Computed values

LiNa3I4 in Pm-3m, no. 221 by HSE06@PBE => calculated band gap Eg 4.7 eV
sphalerite zinc monoselenide, at 1 GPa by PBEsol+D3(BJ) => calculated band gap Eg 1.3 eV; vs experiment: ZnSe (zincblende, F-43m) at ambient pressure: band gap = 2.7 eV (298 K)
Zn2CaSb2 in P-3m1, no. 164, +1% biaxial strain in the (0001) plane by r2SCAN+SOC => calculated band gap Eg 0.0 eV; vs experiment: unstrained Zn2CaSb2 (P-3m1): band gap = 0.26 eV (polycrystal, thermal gap from the Seebeck maximum)
AlGaScN3 in P3m1, no. 156 by HSEsol => calculated band gap Eg 2.5 eV
rock-salt calcium monoselenide in Fm-3m, no. 225 by r2SCAN meta-GGA => calculated band gap Eg 2.5 eV; vs experiment: band gap = 3.85 eV (NaCl type, single crystal, 2 K, indirect, X conduction band to Gamma valence band)
cubic perovskite rubidium magnesium trifluoride by HSE03 => calculated band gap Eg 9.3 eV
caesium hexafluoronickelate(IV) in Fm-3m, no. 225 by LAK => calculated band gap Eg 2.6 eV
AlB2-type HfB2 in P6/mmm by RPBE => calculated band gap Eg 0.0 eV; vs experiment: band gap = 0 eV (a metal, no gap)
BeTe in F-43m, at 2 GPa by LAK => calculated band gap Eg 2.5 eV; vs experiment: BeTe (F-43m) at ambient pressure: band gap = 2.8 eV (indirect)
Al2GaP2As in I-4m2, no. 119 by HSE06@PBE => calculated band gap Eg 2.2 eV
GaYN2 in P-4m2, no. 115, -2% biaxial strain in the (001) plane by PBE0@PBE => calculated band gap Eg 2.4 eV
Al3AsSb2 in P3m1, -3% uniaxial strain along [0001] by GW (G0W0@LDA) => calculated band gap Eg 0.6 eV